According to PET-OMat-S (machine-learned potential), ZrNbN2 in P-3m1, no. 164 has a C44 of 118.3 GPa, a Poisson's ratio (Voigt–Reuss–Hill average) of 0.287, a vL (polycrystal) of 7.451 km/s, a transverse wave speed cT in a polycrystalline solid of 4.074 km/s and a Debye temperature (elastic) of 592.6 K.
In the lab, InSb (F-43m) shows a Poisson's ratio of 0.298 (isotropic average of measured elastic constants), a microindentation hardness of 225 kgf/mm², a longitudinal speed of sound of 3.59 km/s (293 K) and a transverse speed of sound of 1.91 km/s (293 K). In the lab, InSb (zincblende, F-43m) shows a Debye temperature of 202.5 K (from elastic constants, referred to 0 K). According to SevenNet-l3i5 (machine-learned potential), wurtzite InSb in P63mc has a C44 of 9.96 GPa, a Poisson's ratio (Voigt–Reuss–Hill average) of 0.360, a Vickers hardness (empirical model) of 1.706 GPa, a vL (polycrystal) of 3.099 km/s, a transverse wave speed cT in a polycrystalline solid of 1.450 km/s and a Debye temperature (elastic) of 146.4 K.
At the PET-MAD-S 1.6 (machine-learned potential) level, In4ScAlN6 in P3m1 shows a C44 of 50.20 GPa.
At the PET-OMat-S (machine-learned potential) level, ScGaN2 in P4/mmm shows a C44 of 141.3 GPa.
At the SevenNet-0 (machine-learned potential) level, NaLiHg in P-6m2 shows a C44 of 4.57 GPa, a Poisson's ratio (Voigt–Reuss–Hill average) of 0.288, a vL (polycrystal) of 2.012 km/s, a transverse wave speed cT in a polycrystalline solid of 1.099 km/s and a Debye temperature (elastic) of 125.5 K.
According to MACE-MPA-0 (machine-learned potential), MoSn3S8 in R-3m, no. 166 has a C44 of 17.24 GPa, a Poisson's ratio (Voigt–Reuss–Hill average) of 0.235, a vL (polycrystal) of 3.875 km/s, a transverse wave speed cT in a polycrystalline solid of 2.281 km/s and a Debye temperature (elastic) of 263.5 K.
According to PET-OMat-S+D3(BJ) (machine-learned potential), Sc2AlN3 in R3, no. 146 has a C44 of 127.3 GPa, a Poisson's ratio (Voigt–Reuss–Hill average) of 0.320, a vL (polycrystal) of 8.073 km/s, a transverse wave speed cT in a polycrystalline solid of 4.153 km/s and a Debye temperature (elastic) of 600.6 K.
According to PET-MAD-S 1.6 (machine-learned potential), HfTiN2 in P-6m2, no. 187 has a C44 of 154.3 GPa, a Poisson's ratio (Voigt–Reuss–Hill average) of 0.182, a vL (polycrystal) of 6.959 km/s, a transverse wave speed cT in a polycrystalline solid of 4.337 km/s and a Debye temperature (elastic) of 649.5 K.